DFT results

ordered Hf₀.₅Zr₀.₅O₂ [P-4m2] | PBE | mass density: 8.087 g/cc | mean nearest-neighbor separation: 2.073 Å | lattice constant a: 3.609 Å | unit cell dimension c: 5.262 Å | average Zr-site bond length (4 nearest neighbors): 2.076 Å
tetragonal BaTiO₃ [P4mm], -1.2% [110] uniaxial strain | PBEsol | mean atomic volume: 12.8 Å³/atom [experimental value: unstrained BaTiO3 (P4mm): volume 12.86 Å³/atom (diffraction)]
tetragonal YOCl [P4/nmm], (110) plane strained biaxially by +1.5% | PET-OMat-S+D3(BJ) (machine-learned potential) | elastic strain energy: 3.845 meV/atom | mean in-plane normal stress in the tension-positive convention: 2.377 GPa
AsSbSTe2, sheet | LDA (remark: doubtful: the k-points may have missed a band edge, or a crossing of bands) | CBM depth below vacuum: 5.06 eV
ordered W₀.₅Mo₀.₅N [Pmm2], (001) plane strained biaxially by +1% | PBE (remark: without LO-TO splitting) | ω_max(Γ): 564 cm^-1
ScGeSe₂I [I-4m2], (001) plane strained biaxially by -1.6% | LDA | elastic strain energy: 3.269 meV/atom | mean in-plane normal stress in the tension-positive convention: -1.174 GPa
ZrS₂, two-dimensional structure | PBEsol | valence band maximum below the vacuum level: 6.38 eV
IrCrO₄ [Cmmm] | PBE (remark: not the ground state) | total magnetic moment per atom: 0.00 Bohr magnetons per atom
HfTi₂V₂N₅ [R-3m] | PET-OMat-S (machine-learned potential) | B_0: 247 GPa
As₈Te₉ [R-3m] | PBE+D3(BJ) | heat of formation: 0.00 eV atom⁻¹
Mg3InAlO6 [R3m] | PBEsol | directionally averaged hole effective mass (harmonic mean): 3.484 m₀
ε-NbN, P63/mmc starting geometry | r2SCAN | N(E) within ~0.2 eV of E_F: 0.515 states/eV per atom | ΔE relative to the WC-type structure: 255.7 meV/atom